First-principles data

In the lab, C (diamond, Fd-3m) shows a hole mass of 1.1 m_e (single crystal, 1e+16 carriers per cm³, 300 K, type IIb, p-type, optical). We ran LDA (VWN) on hexagonal diamond (carbon) (under 4 GPa pressure) and found that its hole effective mass m$_h$* harmonically averaged over directions is 0.462 mₑ.
In experiments on SiO2 (C2221), a = 5.034, b = 8.755, c = 8.212 Å (diffraction, on the paper's own axes) and the density is 2.26 g/cm³ (α-tridymite, natural mineral). When orthorhombic tridymite (silicon dioxide) (C222$_1$, #20) is calculated with DFT-PBEsol, the cell parameter a is 5.002 Å, the unit cell dimension b is 8.876 Å, the unit-cell parameter c is 8.318 Å, the ρ is 2.162 g/cm^3, the mean nearest-neighbour (NN) spacing is 1.615 Å and the shortest interatomic distance involving Si is 1.610 Å.
When Co3NiSi8 (Cmmm) (-4.5% biaxial strain in the (001) plane) is calculated with DFT-PBEsol, the electronic density of states near the Fermi level (within about 0.4 eV) is 0.254 states/eV per atom and the half-trace of the in-plane stress tensor (compression negative) is -19.13 GPa.
We ran r2SCAN+rVV10 on SnZnO$_2$ (P4mm, #99) and found that its CBM effective mass is 0.52 mₑ.
Experimentally, InI (Cmcm) has a = 4.75, b = 12.76, c = 4.91 Å (diffraction, on the paper's own axes). Experimentally, InI (orthorhombic, Cmcm) at ambient pressure has a density of 5.31 g/cm³ (298 K). We ran DFT-r2SCAN on indium(I) iodide (Cmcm, #63) (under 6 GPa pressure) and found that its cell parameter a is 4.633 Å, its unit cell dimension b is 12.00 Å, its unit-cell parameter c is 4.418 Å, its ρ is 6.534 g/cm^3, its mean nearest-neighbour (NN) spacing is 3.114 Å and its minimum first-shell coordination distance d$_{min}$ of I is 3.114 Å.
We ran DFT-PBEsol on SnSiO4 (Cmmm) and found that its ρ is 5.877 g/cm^3, its mean nearest-neighbour (NN) spacing is 1.838 Å, its cell parameter a is 6.271 Å, its unit cell dimension b is 6.433 Å, its unit-cell parameter c is 2.953 Å and its mean distance between the tin site and the 6 closest atoms is 2.038 Å.
We ran PET-MAD-S 1.6 (machine-learned potential) on AlScN$_2$ (R-3m, #166) and found that its mean atomic volume is 10 A^3/atom.
When TaVO$_4$ (P-4m2, #115) (under 4.5 GPa pressure) is calculated with DFT-PBEsol, the mean atomic volume is 10 A^3/atom.